Calculated properties

Compound & Symmetry & Case & Theory & Remark & Result & experimental value \\
\hline
Cd$_2$SiO$_4$ & I4/mmm, No. 139 & - & B3LYP & - & calculated smallest direct gap 3.825 eV & - \\
ordered Sn$_{0.5}$Ge$_{0.5}$S$_{0.5}$Te$_{0.5}$ & Pm, No. 6 & - & r²SCAN+rVV10 & - & smallest first-neighbour distance of tellurium 2.742 angstrom; first-shell Te bond distance (max.) 2.916 angstrom & - \\
Re$_3$Pt$_{12}$Ni & P4/mmm, No. 123 & - & r²SCAN+rVV10 & - & magnetic moment 0.43 μB per atom & - \\
BaCaTi2O6 & P4/mmm & - & GGA-PBEsol & - & volume 11.9 Å³/atom & - \\
Zr$_4$MoN$_4$ & I4/m, No. 87 & - & r2SCAN meta-GGA & - & D(E) averaged from about 0.2 eV below to about 0.2 eV above E$_F$ 0.209 states/eV per atom & - \\
rutile VO2 & P42/mnm & spins up-up-down-down & HSE06 hybrid DFT & - & highest spin moment of any atom 0.981 Bohr magnetons & - \\
MgCN$_2$ & R$\bar{3}$m, No. 166 & -1% biaxial strain in the (11-20) plane & r2SCAN meta-GGA & doubtful & electron effective mass m* 0.95 mₑ & - \\
OsRhPtNi & Pmmm & - & MVS & - & D(E) averaged from about 0.2 eV below to about 0.2 eV above E$_F$ 1.420 states/eV per atom; mean Fermi velocity ⟨v$_F$⟩ 3.218 10⁵ m/s & - \\
B19 TiPd & - & -3.6% uniaxial strain along [100] & r2SCAN meta-GGA & - & a-axis lattice constant 4.396 angstrom; unit-cell parameter b 2.814 angstrom; lattice constant c 4.946 angstrom; density ρ 8.374 g/cm³; mean nearest-neighbour distance 2.667 angstrom; smallest first-neighbour distance of titanium 2.667 angstrom & TiPd (Pmma): a = 4.56 Å (powder, X-ray diffraction, on the paper's own axes) \\
BaFe2Si & P63/mmc & - & GGA-PBEsol & doubtful & D(E) averaged from about 0.2 eV below to about 0.2 eV above E$_F$ 0.788 states/eV per atom & - \\
TiNiCu$_2$ & P4/nmm, No. 129 & - & GGA-PBEsol & - & D(E) averaged from about 0.2 eV below to about 0.2 eV above E$_F$ 0.506 states/eV per atom & - \\
NaLaPb$_2$O$_6$ & P4/mmm, No. 123 & - & r2SCAN meta-GGA & - & volume 15.0 Å³/atom & - \\
Sr$_3$Mn$_2$O$_5$ & Immm, No. 71 & - & MACE-MPA-0 (machine-learned potential) & without LO-TO splitting & highest optical phonon frequency at Γ 469 1/cm & - \\
TaRuFeTl & F-43m & - & HISS & - & bulk elastic modulus 233 GPa & - \\
OsPt$_4$Ni$_3$ & I4/mmm, No. 139 & - & AM05 & - & D(E) averaged from about 0.2 eV below to about 0.2 eV above E$_F$ 1.618 states/eV per atom; electron spin polarization in an energy window around E$_F$ -30.10 %; highest spin moment of any atom 0.524 Bohr magnetons & - \\
Al$_6$BAs$_7$ & R3m, No. 160 & - & HSE06 hybrid DFT & doubtful: it includes the strain energy of another functional's geometry & formation enthalpy -0.46 eV/atom & - \\
Co$_4$Rh$_5$Zn & P4/mmm, No. 123 & +1% uniaxial strain along [100] & GGA-PBEsol & - & D(E) averaged from about 0.2 eV below to about 0.2 eV above E$_F$ 1.517 states/eV per atom; electron spin polarization in an energy window around E$_F$ -1.32 %; highest spin moment of any atom 1.585 Bohr magnetons; strain energy 0.901 meV per atom; stress along the uniaxial loading direction (positive for tension) 2.539 GPa & - \\
PtCu$_2$Al$_3$ & P4/mmm, No. 123 & - & SevenNet-0 (machine-learned potential) & without LO-TO splitting & highest optical phonon frequency at Γ 372 1/cm & - \\
CaLiP & P6$_3$/mmc, No. 194 & - & SCAN+rVV10 & - & volume 19.0 Å³/atom & - \\
Hf$_2$Cu$_2$PbSiAs$_2$ & P$\bar{4}$m2, No. 115 & - & HSE06 hybrid DFT & - & formation enthalpy -0.40 eV/atom & - \\
Ba$_2$Ga$_3$Al$_4$Ge & P$\bar{4}$m2, No. 115 & +4.5% biaxial strain in the (001) plane, other dimensions held & r2SCAN meta-GGA & - & calculated bandgap 0.00 eV & - \\
Pt$_3$Co$_2$ & Cmmm, No. 65 & - & BEEF-vdW & - & formation enthalpy -0.05 eV/atom & - \\
ordered Li$_{0.5}$Na$_{0.5}$BiTe$_2$ & Imma, No. 74 & Imma order with 62% unlike pairs & DFT-LDA & doubtful: it includes the strain energy of another functional's geometry & formation enthalpy -0.46 eV/atom & - \\
Ca$_2$BiI & R$\bar{3}$m, No. 166 & - & GW (G0W0@HSE06) & - & calculated bandgap 2.02 eV & - \\